Simulation summary

Crystal & Symmetry & System & Theory & Remark & Result & lab value \\
\hline
orthorhombic NiPtGe$_{2}$(010) surface & Pmc2$_{1}$ & 12.1-Å-thick slab & DFT-PBE & - & density of states within about 0.2 eV of the Fermi level 0.529 states/eV per atom & - \\
orthorhombic ordered Hf$_{0.5}$Ti$_{0.5}$Si$_{2}$(110) surface & F222 & 8.5-Å-thick slab & DFT-r2SCAN & - & density of states within about 0.2 eV of the Fermi level 0.544 states/eV per atom & - \\
tetragonal TiSrO$_{3}$ & P4/mbm & fluorine-on-oxygen substitution (site 2 of 2), 1 of 18 replaced & SevenNet-l3i5 (machine-learned potential) & - & substitution energy -0.6 eV & - \\
Hf3ZrAu6In6 & I-42m & - & PET-MAD-S 1.6 (machine-learned potential) & - & bulk modulus 106 GPa & - \\
tetragonal Al$_{3}$CuNiPt & P4mm & neutral antisite aluminum on the nickel sublattice, 24 atoms/cell & DFT-r2SCAN & - & largest shift of a host atom 0.267 Å & - \\
orthorhombic Ni$_{3}$Ta(001) surface & Pmmn & 9.1-Å-thick slab & DFT-PBE & - & surface energy 2.5 J/m² & - \\
C14 Al$_{2}$Zr & - & neutral carbon in an interstitial position, 36 atoms/cell & DFT-PBE & - & density of states within about 0.4 eV of the Fermi level 0.386 states/eV per atom & - \\
zinc-blende Sn$_{0.5}$Ge$_{0.5}$ & - & - & DFT-r2SCAN & - & density of states within about 0.4 eV of the Fermi level 0.034 states/eV per atom; shear modulus (Hill average) 35.98 GPa; Young's modulus (Hill average) 88.51 GPa; elastic constant C11 88.90 GPa; elastic constant C12 37.49 GPa; elastic constant C44 45.07 GPa & - \\
LaYAl2O6 & R32 & neutral O vacancy (6-fold site), 40-atom cell, from the pure elements & DFT-PBE & - & formation energy 6.1 eV & - \\
monoclinic ordered Ge$_{0.5}$Si$_{0.5}$O$_{2}$ & Cc & neutral missing germanium atom (site 1 of 2), 24-atom host supercell, chemical potentials taken from the elemental phases & optB86b-vdW & doubtful: it includes the strain energy of another functional's geometry & formation energy 11.8 eV & - \\
trigonal Ga$_{2}$InSbAs$_{2}$(11$\bar{2}$0) surface & P3m1 & 4.3-Å-thick slab & DFT-r2SCAN & - & electron affinity 3.7 eV & - \\
NbWIr2O8 & Cmmm & neutral W-on-Ir antisite, 24-atom cell & DFT-PBEsol & doubtful & density of states within about 0.4 eV of the Fermi level 0.372 states/eV per atom & - \\
trigonal WTaS$_{3}$Se & P3m1 & - & DFT-PBE & - & density of states within about 0.4 eV of the Fermi level 0.341 states/eV per atom & - \\
cubic Al$_{6}$Ca$_{4}$O$_{13}$ & I$\bar{4}$3m & - & DFT-PBEsol & - & calculated widest gap near the Fermi level 3.962 eV; calculated gap between filled and empty levels 3.962 eV & - \\
tetragonal CuFe & P4/mmm & - & DFT-PBEsol & - & net magnetic moment 1.3 μB per atom & CuFe (alloy, Fm-3m): saturation moment per atom 1.162 μB (0 K, saturation magnetization) \\
karrooite (Ti$_{2}$MgO$_{5}$) & - & (001) surface plane, 15.2-Å-thick slab & PET-OMAD-S (machine-learned potential) & - & surface energy 1.3 J/m² & - \\
monoclinic AgSbBr$_{4}$ & P2/m & free-standing 2D crystal, N = 2 layers & DFT (LDA) & - & mean electron effective mass 0.43 electron masses & - \\
IrSi & P213 & neutral Ir-on-Si antisite, 32-atom cell & DFT-PBEsol & - & calculated gap between filled and empty levels 0.000 eV & - \\
orthorhombic ordered Sc$_{0.5}$Al$_{0.25}$In$_{0.25}$N & Pmm2 & - & DFT (LDA) & - & mean distance from Al to its 6 nearest neighbours 2.153 Å & - \\
ReMoS$_{4}$ & - & free-standing 2D crystal & DFT (LDA) & - & work function 4.7 eV & - \\
Hf2CN & P-3m1 & - & BLYP & - & density of states within about 0.4 eV of the Fermi level 0.292 states/eV per atom & - \\
chalcopyrite CdGeAs$_{2}$(110) surface & I$\bar{4}$2d & 6.3-Å-thick slab & SevenNet-l3i5 (machine-learned potential) & - & surface energy 0.5 J/m² & - \\
KCrSb2S7 & C2 & - & MACE-MPA-0 (machine-learned potential) & - & shear modulus (Hill average) 5.51 GPa; Young's modulus (Hill average) 14.30 GPa; highest zone-centre vibration of the computed cell 372.8 cm⁻¹; Poisson's ratio (Hill average) 0.299; longitudinal speed of sound in a polycrystal 2.639 km/s; transverse speed of sound in a polycrystal 1.414 km/s & - \\
MoRe3S4Te4 & R3m & Cl substituting for S (next to 3 Re), 1 in 8 & DFT-PBEsol & - & density of states within about 0.4 eV of the Fermi level 0.205 states/eV per atom & - \\